{"compound": "Cd₃Co₃Fe₂O₁₂", "space_group": "Ia-3d", "method": "r2SCAN+U", "formation energy [eV/atom]": -1.19}
{"compound": "CaMg9O10", "space_group": "Pmmm", "method": "DD-RSH-CAM", "calculated excess of the least direct gap over the band gap by DD-RSH-CAM [eV]": 0.00}
{"compound": "2H delafossite silver aluminate", "experiment": "AgAlO2 (β, cristobalite type): band gap = 2.83 eV", "method": "TASK", "calculated band gap [eV]": 2.42}
{"compound": "LiV₄S₈", "space_group": "P-3m1", "method": "PBEsol", "calculated band gap [eV]": 0.00}
{"compound": "sodium calcium phosphate", "space_group": "P3m1", "experiment": "NaCaPO4 (beta, orthorhombic low-temperature phase, Pna21): formation enthalpy = -2018 kJ/mol (powder, 298.15 K, acid-solution calorimetry in 5 N HCl)", "method": "r2SCAN+rVV10", "formation energy [eV/atom]": -2.81}
{"compound": "AcSnN", "space_group": "C2/m", "method": "PBEsol", "density [g/cm³]": 8.31, "states at Fermi level [per eV per atom]": 0.15}
{"compound": "ordered In₀.₂Al₀.₈As", "space_group": "C2", "method": "r2SCAN+rVV10", "volume [Å³/atom]": 23.7}
{"compound": "manganese(II) oxide", "space_group": "Pa-3", "system": "transition: Néel", "experiment": "MnO (rock-salt, Fm-3m): Néel temperature = 117 K", "method": "PBE+U linear response, Monte Carlo", "Néel temperature by linear response [K]": 566}
{"compound": "NaAuSn", "space_group": "Pnma", "experiment": "volume = 22.83 Å³/atom (diffraction)", "method": "r2SCAN", "volume [Å³/atom]": 23.2}
{"compound": "PtTiO₄", "space_group": "Imma", "method": "HSE06", "calculated least direct gap [eV]": 3.33}
{"compound": "CsPdIO₅", "space_group": "Imma", "method": "r2SCAN+rVV10", "formation energy [eV/atom]": -0.79}
{"compound": "ordered CsMg₀.₅Hg₀.₅F₃", "space_group": "Fm-3m", "method": "HSEsol", "magnetic moment [μB/atom]": 0.00}
{"compound": "AgScSe₂", "space_group": "R3m", "experiment": "AgScSe2 (orthorhombic, AgErSe2 type, P212121): density = 5.33 g/cm³ (X-ray density)", "method": "PBE", "density [g/cm³]": 5.33, "energy above competing phases [meV/atom]": 11, "cohesive energy [eV/atom]": 4.07}
{"compound": "ordered Hf₀.₅Zr₀.₅TiAl", "space_group": "P-6m2", "method": "r2SCAN", "formation energy [eV/atom]": -0.35}
{"compound": "CdSnSBr₂", "space_group": "Cmcm", "method": "r2SCAN+rVV10", "formation energy [eV/atom]": -0.84}
{"compound": "Cd₃PCl₃", "space_group": "P-3m1", "experiment": "volume = 25.71 Å³/atom (diffraction)", "method": "HSEsol", "volume [Å³/atom]": 25.4}